DFT results

Crystal & Symmetry & Case & Functional & Remark & Volume [Å³ per atom] & observed \\
\hline
Heusler MnFe2Si & - & - & LDA & - & 10.2 & volume 10.92 Å³/atom (diffraction) \\
CHN & I4mm, #107 & at 2 GPa & PET-OMAD-S+D3(BJ) (machine-learned potential) & - & 10.4 & - \\
ordered HfS0.5Se1.5 & P3m1, #156 & -2% biaxial strain in the (0001) plane & rev-vdW-DF2 & - & 23.4 & - \\
As2STe2 & P2/m & - & r²SCAN+D4 & - & 25.8 & - \\
K3Ag2AuAs2 & P1, #1 & - & HSE06 & - & 28.4 & - \\
Mn2IrRh2PtAl2 & P-4m2, #115 & - & GGA-PBEsol & - & 13.6 & - \\
Y4Zn3In & R-3m & -2% biaxial strain in the (11-20) plane & GGA-PBEsol & - & 22.1 & - \\
Mg4Sc5Ni & P4/mmm, #123 & - & r²SCAN+rVV10 & - & 21.7 & - \\
Li4HF3 & Pm-3m, #221 & - & LDA & - & 7.7 & - \\
MgV2ZrO6 & R3 & spins alternating (0001) planes & r²SCAN & - & 10.7 & - \\
NiCo2CuSn4 & C2/m & - & HISS & - & 16.8 & - \\
Ga5P3As2 & C2 & -1% biaxial strain in the (010) plane & GFN1-xTB (tight binding) & - & 22.8 & - \\
Cu2HgSnTe4 & I-42m & +2.4% uniaxial strain along [001] & PET-OMat-S (machine-learned potential) & - & 31.3 & - \\
LiHg2TlSe4 & I-42m, #121 & - & GGA-PBEsol & - & 27.9 & - \\
Hg4Zn2SeTe5 & Cm, #8 & - & Stillinger-Weber (force field) & - & 30.8 & - \\
HgMg5Se4Te2 & P3m1, #156 & - & r²SCAN & - & 29.1 & - \\
copper aluminate & Fd-3m, #227 & at 6 GPa & r²SCAN & - & 9.1 & CuAl2O4 (Fd-3m) at ambient pressure: volume 9.40 Å³/atom (diffraction) \\
Pb2SnZnSe4 & Pm & - & r²SCAN & - & 31.4 & - \\
CaAl2SnO6 & P-3m1, #164 & - & r²SCAN+D3(BJ) & - & 11.2 & - \\
AgCu2SbSe4 & I-42m, #121 & - & LDA & - & 23.2 & - \\
SrMgSn2O6 & R3 & - & GGA-PBEsol & - & 12.7 & - \\
Ag3NO3Se & R3c, #161 & +1% uniaxial strain along [1-100] & GGA-PBEsol & - & 14.7 & - \\
Ge4SnS4Te & R3m, #160 & - & rev-vdW-DF2 & - & 23.5 & - \\
La3Ni2Ge2 & Immm, #71 & - & HSE06 & - & 23.7 & - \\
PtPdHgIn & Pmmm, #47 & at 12 GPa & r²SCAN & - & 16.5 & - \\
Heusler MnCo2Si & - & -2.4% biaxial strain in the (001) plane & GGA-PBEsol & - & 10.5 & unstrained MnCo2Si (Fm-3m): volume 11.09 Å³/atom (diffraction) \\
SrMg2Te3 & P-3m1, #164 & - & PET-OMat-S (machine-learned potential) & - & 30.2 & - \\
Pt5InGe & P4/mmm & - & r²SCAN & - & 16.3 & - \\
Na2CuSbS4 & Amm2, #38 & - & GGA-PBEsol & doubtful: it relaxed to a cell whose proportions differ from the given one's by over 8% & 24.8 & - \\
SnCd2S2Se & I4mm, #107 & - & GGA-PBEsol & - & 21.9 & - \\
NaHgF3 & R3c & - & r²SCAN & - & 14.6 & - \\
V2Ni12Si7 & P-3, #147 & - & r²SCAN & - & 11.7 & - \\